DFT results

WCrO6 [P4/mmm] (at 3 GPa) was studied in DFT-LDA, where its volume equals 12 Å³ per atom.
Within MACE-MPA-0 (machine-learned potential), cubic perovskite YAlO3 [Pm-3m] is found to have a volume of 10 Å³ per atom. Experiment gives YAlO3 (P63/mmc) a volume of 12.34 Å³/atom (diffraction).
Au [Fm-3m] was studied in PW91, where its volume equals 18 Å³ per atom. In the lab, it shows a volume of 16.96 Å³/atom (diffraction).
In2Ga3As5 [C2] (-2.4% uniaxial strain along [100]) was studied in SevenNet-l3i5 (machine-learned potential), where its volume equals 26 Å³ per atom.
Within DFT (PBE), Na2ZnO2 [Ibam] is found to have a volume of 14 Å³ per atom.
InAuAl2P4 [Pmm2] was studied in GFN1-xTB (tight binding), where its volume equals 23 Å³ per atom.
Within DFT (PBE), tin(IV) oxide [P4_2/nmc] is found to have a volume of 12 Å³ per atom. As measured, SnO2 (P42/mnm) has a volume of 11.91 Å³/atom (diffraction).
Within PET-OMat-S+D3(BJ) (machine-learned potential), BiSbSTe2 [Cm] is found to have a volume of 30 Å³ per atom.
Within DFT-LDA, Ti2Ni2AlP [R3m] is found to have a volume of 14 Å³ per atom.
Within PET-OMat-S (machine-learned potential), Li8HfO6 [R-3] (-1% (0001) biaxial strain) is found to have a volume of 9 Å³ per atom.
HfO2 [P42/nmc] was studied in r2SCAN meta-GGA, where its volume equals 11 Å³ per atom. Experiment gives HfO2 (P21/c) a volume of 11.53 Å³/atom (diffraction).
YIn3N4 [Pmmm] was studied in GFN1-xTB (tight binding) (remark: doubtful: the cell isn't fully relaxed), where its volume equals 6 Å³ per atom.